Calculated properties

Within HSE06@PBE, Li2PbMgP2O8 (P-3) is found to have a computed bandgap energy of 6.45 eV.
WMoGe₂Si₂ (Amm2) (+3% biaxial strain in the (001) plane, other dimensions held) was studied in r²SCAN, where its computed bandgap energy equals 0.00 eV.
BaTiO3 (Amm2) (+4.5% uniaxial strain along [100]) was studied in HSE, where its computed bandgap energy equals 3.50 eV. Experiment gives unstrained BaTiO3 (tetragonal, P4mm) a band gap of 3.3 eV.
ordered Ga₀.₅Al₀.₅N (P3m1) was studied in HSE06@PBE, where its computed bandgap energy equals 4.22 eV.
Within HSE06@PBE, BN (P-6m2) is found to have a computed bandgap energy of 5.68 eV. When it is measured, the optical gap is 6.04 eV (deep-UV cryogenic micro-photoluminescence of the exciton).
scheelite LuNbO₄ (at 5 GPa) was studied in optB88-vdW, where its computed bandgap energy equals 3.71 eV.
Na₂ZnBr₄ (Pnma) (-2.25% biaxial strain in the (001) plane) was studied in GLLB-SC, where its computed bandgap energy equals 6.54 eV.
Within r²SCAN, ordered Sn₀.₅Si₀.₅C (P6₃mc) (+4.5% shear strain between [1-100] and [0001]) is found to have a computed bandgap energy of 1.35 eV.
Within DFT-LDA, BP (R3m) is found to have a computed bandgap energy of 0.75 eV. Measurements on BP (phase not stated) find a band gap of 2.1 eV (indirect, approximate).
Pb3S2Se (P3m1) (at 4 GPa) was studied in LDA (VWN), where its computed bandgap energy equals 0.28 eV.
TiNbCo₄ (Pmma) (+2.4% biaxial strain in the (010) plane) was studied in GGA-PBE, where its computed bandgap energy equals 0.00 eV.
Within r²SCAN, HfGeSi₂O₈ (P3m1) is found to have a computed bandgap energy of 4.78 eV.
Within GGA-PBE, GaSb2P3 (I-4m2) is found to have a computed bandgap energy of 0.00 eV.
zinc-blende Si₀.₅Ge₀.₅ (F-43m) was studied in PBE0, where its computed bandgap energy equals 1.80 eV. When Si0.5Ge0.5 (alloy, amorphous) is measured, the optical gap is 1.45 eV (film, hydrogenated a-Si,Ge:H, about 50 at.% Ge, glow discharge, Tauc plot).
Within B3LYP, ordered Ba₀.₅Sr₀.₅O (R-3m) (R-3m order) is found to have a computed bandgap energy of 4.28 eV.
Within GGA-PBE, Nb4VN5 (P-6m2) (+2% biaxial strain in the (0001) plane) is found to have a computed bandgap energy of 0.00 eV.
InAl₂As₃ (P3m1) was studied in PBE0, where its computed bandgap energy equals 2.31 eV.
Sn₂Ge₂SeS₂Te (Pm) (-0.8% uniaxial strain along [001]) was studied in DFT-LDA (remark: doubtful: the k-points may have missed a band edge, or a crossing of bands), where its computed bandgap energy equals 0.42 eV.
In₄Ga₄P₅As₃ (Cm) was studied in r2SCAN+D3(BJ), where its computed bandgap energy equals 0.68 eV.
Within HSE06@PBE, HfZrCl8 (P2) (-1% biaxial strain in the (100) plane) is found to have a computed bandgap energy of 5.18 eV.
In₄AlP₂Sb₃ (R3m) (+2.25% biaxial strain in the (0001) plane) was studied in revTPSS, where its computed bandgap energy equals 0.00 eV.
Within HSE06@PBE, Sr6CN2Te (P4/mmm) (at 2 GPa) is found to have a computed bandgap energy of 0.77 eV.
Within GGA-PBE, TaCr₅N₆ (P-6m2) (+3% biaxial strain in the (0001) plane) is found to have a computed bandgap energy of 0.00 eV.
Within HSE06@PBE, alpha-cristobalite GeO₂ (P4₁2₁2) (+1.6% biaxial strain in the (110) plane, other dimensions held) is found to have a computed bandgap energy of 5.29 eV. Experimentally, unstrained GeO2 (rutile, P42/mnm) has a band gap of 4.68 eV.